Computed values

beta-AgI (P63mc) by vdW-DF3-opt2 -> V/N 34.8 Å³ per atom; vs observed: volume 34.03 Å³/atom (diffraction)
CoZr2 (I4/mcm) by revPBE -> V/N 18.8 Å³ per atom; vs observed: volume 18.62 Å³/atom (diffraction)
eta-Sn4Au (Ccce) by PET-MAD (a learned potential that was trained on r2SCAN), at its own relaxed structure and not DFT's -> V/N 25.6 Å³ per atom; vs observed: Sn4Au (Aea2): volume 24.84 Å³/atom (diffraction)
Au2Ti (I4/mmm) by RPBE -> V/N 17.6 Å³ per atom; vs observed: volume 16.74 Å³/atom (diffraction)
Mn3O4 (I41/amd) by optB88-vdW -> V/N 11.1 Å³ per atom; vs observed: volume 11.25 Å³/atom (295 K, diffraction)
fluorite-type lanthanum dihydride by optB86b-vdW -> V/N 14.9 Å³ per atom; vs observed: volume 15.09 Å³/atom (diffraction)
NiSO4·H2O (C2/c) by DFT-PBE -> V/N 9.9 Å³ per atom; vs observed: volume 9.50 Å³/atom (193 K, diffraction)
8H hexagonal perovskite Ta3Ba4LiO12 by r2SCAN+rVV10 -> V/N 13.8 Å³ per atom; vs observed: volume 13.91 Å³/atom (diffraction)